Calculated properties

Compound	Space group	System	Functional	Remark	Result	measured
BiLaO6Ti2	No. 155	+1.6% biaxial strain in the (0001) plane	LDA	-	density of states within about 0.2 eV of the Fermi level 0.372 states/eV per atom	-
Ge2IrPt3Si2	No. 6	+3% biaxial strain in the (001) plane	PET-MAD-S 1.6 (machine-learned potential)	-	volume 16.0 Å³ per atom	-
KNbO3	No. 99	-2.25% uniaxial strain along [110]	WC	-	mean electron mass 0.37 electron masses	-
GaBP2	P-4m2	-	GW (G0W0 from PBEsol)	-	theoretical smallest direct gap 1.379 eV	-
LiIO3	P63	-2% biaxial strain in the (0001) plane	PW91	-	volume 13.0 Å³ per atom	unstrained LiIO3 (P63): volume = 13.44 Å³/atom (diffraction)
Mo4GaSe4S4	Cm	-	GGA-PBE	doubtful: it includes the strain energy of another functional's geometry	energy of formation -0.64 eV per atom	-
HfMg4Se8Ti	No. 17	-	HSE06	-	theoretical band gap 1.57 eV	-
S3SeSn4	No. 44	-3% uniaxial strain along [100], other dimensions held	rev-vdW-DF2	-	theoretical band gap 0.00 eV	SnS0.75Se0.25 (alloy, orthorhombic, Pnma): smallest direct gap = 1.2 eV (film, UV-Vis transmission)
MnSe2Zn	No. 160	-	GGA-PBE	-	density 4.684 g/cm³; mean distance to the nearest neighbour 2.502 Å; lattice constant a 4.116 Å; lattice constant c 20.18 Å; mean distance from the Zn site to its 4 nearest neighbours 2.503 Å	Zn0.5Mn0.5Se (alloy, wurtzite, P63mc): density = 4.7869 g/cm³ (X-ray density, X-ray diffraction)
CoIrNbNi	No. 47	-	r²SCAN	-	net moment 0.22 μB per atom	-
Ga3Li	No. 221	on the lattice of Ga3Ge	PW91	doubtful	density of states within about 0.2 eV of the Fermi level 0.453 states/eV per atom; mean Fermi velocity 10.17 10⁵ m/s	-
IIn2P	No. 160	at 0.5 GPa	r²SCAN+D3(BJ)	-	theoretical smallest direct gap 1.392 eV	-
Hf3O8Ti	No. 121	-	MACE-MPA-0 (machine-learned potential)	-	energy of formation -3.56 eV per atom	-
S3SeTeZn5	No. 44	-1.5% biaxial strain in the (001) plane	HSE06	-	theoretical band gap 2.00 eV	-
CaMg2Sb2	No. 164	-	RPBE	-	elastic Debye temperature 276.3 K	-
MoN2Zr	No. 187	at 10 GPa	GGA-PBEsol	-	density of states within about 0.2 eV of the Fermi level 0.533 states/eV per atom; mean Fermi velocity 2.746 10⁵ m/s	-
AlBaGe	No. 187	-	PBEsol+D3(BJ)	-	elastic constant C13 25.57 GPa; elastic constant C33 73.60 GPa; elastic constant C44 41.74 GPa; Poisson's ratio (Hill average) 0.196; longitudinal speed of sound in a polycrystal 4.619 km/s; transverse speed of sound in a polycrystal 2.841 km/s	-
AlGa5P6	No. 156	-	GLLB-SC	-	hole mass (harmonic mean over directions) 0.309 m_e	-
β-quartz O2Si	-	-2% uniaxial strain along [11-20]	GGA-PBE	-	energy relative to the unstrained cell 2.282 meV/atom; uniaxial stress, positive in tension -2.443 GPa	-
NiRhRu2	No. 10	on the lattice of Ru2CoNi	GGA-PBEsol	-	mean distance to the nearest neighbour 2.461 Å; mean distance from the Rh site to its 14 nearest neighbours 2.692 Å	-
AlBN2	No. 156	-3.6% biaxial strain in the (0001) plane	LAK	-	energy relative to the unstrained cell 43.03 meV/atom; mean in-plane stress, positive in tension -24.48 GPa	-
LaTm	No. 187	-	MACE-MPA-0 (machine-learned potential)	-	bulk modulus 35 GPa	-
MgO2Zn	No. 156	at 6 GPa	GW (G0W0 from PBE)	-	theoretical smallest direct gap 3.756 eV	MgO2Zn (alloy, P63mc): band gap = 4.5 eV (film)
S3SeW2	No. 25	+2% uniaxial strain along [001]	PBE+D3(BJ)	-	lattice constant a 3.173 Å; lattice constant b 12.30 Å; lattice constant c 5.622 Å; density 8.214 g/cm³; mean distance to the nearest neighbour 2.430 Å; shortest distance from Se to its first shell of neighbours 2.523 Å	-
AlAs2B3N2	No. 25	at 6 GPa	GW (G0W0 from PBE)	doubtful: the step to a band edge, which was taken from another method's bands, may not hold here	theoretical band gap 0.54 eV	-
kieserite-type H2MgO5Se	-	-1.5% uniaxial strain along [010]	PET-OMat-S (machine-learned potential)	-	energy relative to the unstrained cell 0.441 meV/atom; uniaxial stress, positive in tension -0.854 GPa	-
rutile IrO2	-	+2% uniaxial strain along [001], other dimensions held	WC	-	theoretical band gap 0.00 eV	unstrained IrO2 (rutile, P42/mnm): band gap = 0 eV (metallic, no gap)
Ge13Sn3	No. 8	-	GFN1-xTB (tight binding)	-	volume 25.6 Å³ per atom	-
Al2InS6Sc	No. 8	-	LDA	doubtful	mean electron mass 0.67 electron masses	-
NbP2Ta	No. 7	-	r²SCAN	-	theoretical band gap 0.00 eV	-
Cd5Se4Te	No. 119	-	PET-OMAD-S (machine-learned potential)	-	shear modulus (Hill average) 14.38 GPa; Young's modulus (Hill average) 39.28 GPa; elastic constant C11 73.44 GPa; elastic constant C12 30.96 GPa; elastic constant C13 43.22 GPa; elastic constant C33 58.72 GPa	-
14H-CSi	-	-2.4% biaxial strain in the (0001) plane	HSE06@PBE	-	theoretical smallest direct gap 3.951 eV	unstrained CSi (3C, F-43m): smallest direct gap = 5.8 eV (X5v-X1c critical point transition, assigned with band calculation, reflectivity)